DFT results

A nanosheet of Bi₃SbTe₆ [Cm] (3 layers) was studied in LDA (remark: doubtful), where its electron affinity equals 4.8 eV. Within HSE06@PBE, MgSiP2 [Pna21] is found to have a computed smallest direct gap of 2.622 eV. Experimentally, MgSiP2 (chalcopyrite, I-42d) has a band gap of 2.03 eV. Cd at the Al position (site 1 of 2) in Al₂InScO₆ [R3] (1 in 8) was studied in PBEsol, where its largest spin moment on one atom equals 0.089 μB. A nanosheet of ordered AlTe₀.₅Se₀.₅ [R3m] (1 layer) was studied in HSE06@PBE, where its computed band gap equals 2.2 eV. TiNaRbO₃ [C2/c] was studied in r2SCAN, where its mean electron effective mass equals 2.07 m_e. Within r2SCAN, Au2InGa2 [P63/mmc] is found to have a density of states within about 0.4 eV of the Fermi level of 0.311 states/eV per atom. Ni substituting for Fe in FeCu4Al5 [P4/mmm] (1 in 4) was studied in PET-OMat-S (machine-learned potential), where its substitution energy equals -0.3 eV. Within MACE-MPA-0 (machine-learned potential), a neutral Si antisite on the Ge site (site 3 of 6) in ordered Ge₀.₇₅Si₀.₂₅ [P3m1] (32-atom cell, Si-rich) is found to have a formation energy of 0.0 eV. Ru2Rh [C2/m] was studied in SevenNet-0 (machine-learned potential), where its formation energy equals 0.0 eV/atom. Within r2SCAN, the neutral Ti vacancy in h-Al₂Ti (36-atom cell) is found to have a density of states within about 0.4 eV of the Fermi level of 0.468 states/eV per atom. Within LDA, ordered Hf₀.₆Zr₀.₄N [C2/m] is found to have a density of states within about 0.4 eV of the Fermi level of 0.314 states/eV per atom. A (110) slab of zincblende carborundum (10.8 Å film, hydrogen-capped) was studied in PBE, where its computed smallest direct gap equals 1.907 eV. Experimentally, bulk SiC (cubic, F-43m) has a smallest direct gap of 6.0 eV (300 K). Cd₂SrPSb [P3m1] was studied in MACE-MPA-0 (machine-learned potential), where its elastic constant C44 equals 21.25 GPa. Within SevenNet-l3i5 (machine-learned potential), a (001) slab of lithium metagallate (LiGaO₂) [P4₁2₁2] (8.0 Å film) is found to have a surface energy of 1.3 J/m2. Ga₄SbAs₂P [P4̄2m] was studied in GFN1-xTB (tight binding), where its shear modulus (Hill average) equals 28.96 GPa, its Young's modulus (Hill average) equals 74.74 GPa and its highest zone-centre vibration of the computed cell equals 281.1 cm⁻¹. ordered Hf₀.₅Ti₀.₅O₂ [P2/c] was studied in SevenNet-0 (machine-learned potential), where its volume equals 13 Å³/atom. Within rev-vdW-DF2, the neutral Y vacancy in TiYGe [P4/nmm] (24-atom cell) is found to have a density of states within about 0.4 eV of the Fermi level of 1.131 states/eV per atom. NbTiZr [P6̄m2] was studied in PBEsol, where its volume equals 19 Å³/atom. The neutral Se vacancy (site 2 of 3) in diarsenic triselenide (As₂Se₃) [C2/m] (30-atom cell) was studied in GLLB-SC, where its computed widest gap near the Fermi level equals 1.040 eV and its computed gap between filled and empty levels equals 1.040 eV. As measured, undoped As2Se3 (phase not stated) has an optical gap of 1.78 eV (single crystal, 298 K, photon energy where absorption coefficient is 100 cm-1). B-ditantalum pentoxide was studied in r2SCAN, where its lattice constant a equals 12.85 Å, its lattice constant b equals 4.873 Å and its lattice constant c equals 5.542 Å. As measured, it has a = 12.785, b = 4.854, c = 5.528 Å (X-ray powder diffraction, on the paper's own axes). GaInCu₂O₄ [P3̄m1] was studied in PBEsol, where its volume equals 12 Å³/atom. Within PBE, a neutral Se antisite on the Sn site (next to 4 S, 1 Se and 1 Te) in Sn₄S₄SeTe₃ [Cm] (24-atom cell) is found to have a density of states within about 0.4 eV of the Fermi level of 0.227 states/eV per atom. A (112̄0) slab of GaInBAs₃ [P3m1] (5.8 Å film) was studied in PBEsol, where its surface energy equals 0.3 J/m2. LiC [Immm] was studied in r2SCAN, where its lattice constant a equals 3.606 Å, its lattice constant b equals 4.815 Å, its lattice constant c equals 5.345 Å, its density equals 1.357 g/cm³, its mean distance to the nearest neighbour equals 1.725 Å and its shortest distance between two atoms equals 1.252 Å. Experimentally, LiC (Immm) has a = 3.656, b = 4.834, c = 5.442 Å (single crystal, powder X-ray diffraction, on the paper's own axes) and a density of 1.3 g/cm³ (orthorhombic). Within SevenNet-l3i5 (machine-learned potential), FeCo2Ni [P4/mmm] is found to have a bulk modulus of 462 GPa. A (100) slab of bismuth oxyselenide (Bi₂O₂Se) [I4/mmm] (5.8 Å film) was studied in PET-OMAD-S (machine-learned potential), where its surface energy equals 0.9 J/m2. Within PBE+D3(BJ), a nanosheet of LaCeTe₆ [Amm2] (1 layer) is found to have a net magnetic moment of 0.1 μB/atom. Within PBE, CoTa₂ [I4/mcm] is found to have a lattice constant a of 6.126 Å, a lattice constant c of 4.978 Å, a density of 14.96 g/cm³, a mean distance to the nearest neighbour of 2.572 Å and a mean distance from Co to its 10 nearest neighbours of 2.588 Å. Experimentally, it has a = 6.116, c = 4.969 Å (diffraction). A (112̄0) slab of ordered Mg₀.₅Zn₀.₅Te [R3m] (4.4 Å film) was studied in PBEsol, where its electron affinity equals 3.1 eV. Within PBE, TiHf₂Si₃C₆ [Cm] is found to have a mean distance from Hf to its 4 nearest neighbours of 2.136 Å and a mean distance from Ti to its 4 nearest neighbours of 2.031 Å. Within r²SCAN+D3(BJ), a neutral N vacancy (site 2 of 4) in Sc3Al2GaN6 [R3] (24-atom cell, from the pure elements) (remark: doubtful: it includes the strain energy of another functional's geometry) is found to have a formation energy of 4.8 eV. Within r2SCAN, the neutral Sc vacancy (site 2 of 3) in InSc₅N₆ [P2/m] (24-atom cell, from the pure elements) is found to have a formation energy of 10.1 eV.